First-principles data

With DFT-LDA, we obtain for ZnCd₂Hg₃S₃Te₃ (Cm) (under biaxial strain of +1% in the (001) plane) a volume of 28.2 Å³ per atom.
With rigid-ion Morse (force field), we obtain for BaCaTi2O6 (P4mm) (remark: doubtful: it relaxed to a cell whose proportions differ from the given one's by over 8%) a bulk modulus of 169 GPa.
Calculations on TaNbO₅ (I4mm) with HSE06@PBE yield a calculated band gap of 3.17 eV.
With PBE0@PBE, we obtain for rhombohedral double perovskite Ba₂BiTaO₆ (under uniaxial strain of +1% in the [0001] direction) a calculated band gap of 4.40 eV. Measurements on Ba2BiTaO6 (R-3) find a band gap of 3.2 eV (film, 40 nm, optical absorption).
Calculations on InBiGaAlSb₄ (Aem2) (under biaxial strain of -1% in the (100) plane) with r²SCAN yield a volume of 33.9 Å³ per atom.
Calculations on NbSTe (P3̄m1) with PBE+D3(BJ) yield a density of 6.484 g/cm³, a mean distance to the nearest neighbour of 2.633 Å, a lattice constant a of 3.410 Å, a lattice constant c of 25.70 Å and a mean distance from the Nb site to its 6 nearest neighbours of 2.635 Å.
With HSE06@PBE, we obtain for ordered Ge₀.₅Si₀.₅O₂ (Cmmm) (under biaxial strain of +2% in the (001) plane) a calculated smallest direct gap of 4.785 eV.
Calculations on TaGe (P6₃/mmc) with DFT-LDA yield a volume of 21.0 Å³ per atom.
Calculations on GaB₄N₅ (R3m) (under biaxial strain of +1% in the (101̄0) plane) with r2SCAN+rVV10 yield an electron effective mass of 0.49 electron masses.
With PET-OMat-S (machine-learned potential), we obtain for Si₂CGe (I4̄2d) (under biaxial strain of +1.5% in the (100) plane) a lowest optical phonon at the zone centre (negative if imaginary) of 148.8 cm⁻¹.
Calculations on 1T-SnSSe with GW (G0W0 from PBE) yield a calculated smallest direct gap of 2.124 eV.
Calculations on Ru₂GeO (P6̄m2) with MACE-MPA-0 (machine-learned potential) yield a lowest optical phonon at the zone centre (negative if imaginary) of -75.22 cm⁻¹.
Calculations on IrCuAs₂I₂ (P2₁/c) (at 2 GPa) with PBE+D3(BJ) yield a longest distance from Ir to its first shell of neighbours of 2.591 Å and a change in volume of -2.709 %.
With GGA-PBE, we obtain for ordered Cd₀.₅Hg₀.₂₅Zn₀.₂₅S (P3m1) (under biaxial strain of +1.6% in the (0001) plane) an electron effective mass of 0.09 electron masses.
With DFT-LDA, we obtain for ordered SnPbSe₁.₅Te₀.₅ (P4/mmm) a shear modulus (Hill average) of 33.20 GPa, a Young's modulus (Hill average) of 83.02 GPa, an elastic constant C11 of 149.2 GPa, an elastic constant C12 of 8.70 GPa, an elastic constant C13 of 8.46 GPa and an elastic constant C33 of 149.2 GPa.
Calculations on TiGeO₄ (P4̄2₁m) (under biaxial strain of -2.25% in the (001) plane) with PBE0 yield a calculated band gap of 3.97 eV.
Calculations on Pt₂CuAl₂ (P3m1) with MACE-MPA-0 (machine-learned potential) yield a bulk modulus of 146 GPa.
Calculations on TlGaSSe (P3m1) with PET-OMat-S (machine-learned potential) (remark: doubtful: it includes the strain energy of another functional's geometry) yield a formation energy of -0.32 eV per atom.
Calculations on FeMn₃ (Pmmm) with GGA-PBEsol (remark: doubtful) yield a volume of 10.2 Å³ per atom.
With GGA-PBE, we obtain for InAl2N3 (Cm) a calculated band gap of 1.67 eV.
Calculations on LiFeS₂ (C2/m) with GGA-PBE yield a largest spin moment on one atom of 0.890 μB.
With MACE-MPA-0 (machine-learned potential), we obtain for ZrMoN₂ (R3̄m) a shear modulus (Hill average) of 69.48 GPa, a Young's modulus (Hill average) of 189.0 GPa, an elastic constant C11 of 322.7 GPa, an elastic constant C12 of 179.5 GPa, an elastic constant C13 of 188.0 GPa and an elastic constant C33 of 272.6 GPa.
With PET-OMat-S (machine-learned potential), we obtain for Te2V2O9 (Fdd2) (+3% biaxial strain in the (001) plane) an energy relative to the unstrained cell of 3.622 meV/atom and a mean in-plane stress, positive in tension of 1.280 GPa.
With GGA-PBEsol, we obtain for Ruddlesden-Popper Sr2ZrO4 (I4/mmm) (at 12 GPa) a volume of 14.1 Å³ per atom.
With MACE-MPA-0 (machine-learned potential), we obtain for La₂In (P6₃/mmc) (under biaxial strain of +1% in the (0001) plane) a volume of 32.9 Å³ per atom.
Calculations on L12 Ni3Ge (Pm-3m) with DFT-LDA yield a mean Fermi velocity of 1.691 10⁵ m/s.
Calculations on ScYAl₂O₆ (R3) with GGA-PBEsol yield a volume of 10.0 Å³ per atom.
With PET-OMAD-S (machine-learned potential), we obtain for Ge3P4 (P63/m) a bulk modulus of 49 GPa.
With MACE-MPA-0 (machine-learned potential), we obtain for ordered Sn₀.₅Si₀.₅O₂ (P2) a formation energy of -2.19 eV per atom.
Calculations on ordered ScSbS₁.₅Te₁.₅ (Cm) with LAK (remark: doubtful: it includes the strain energy of another functional's geometry) yield a formation energy of -0.91 eV per atom.
With r²SCAN, we obtain for ordered Hf₀.₇₅Zr₀.₂₅O₂ (Cmmm) (at 2.5 GPa) a volume of 10.6 Å³ per atom.
With GGA-PBE, we obtain for Cu3Au-type PtNi₃ (at 6 GPa) a volume of 11.9 Å³ per atom.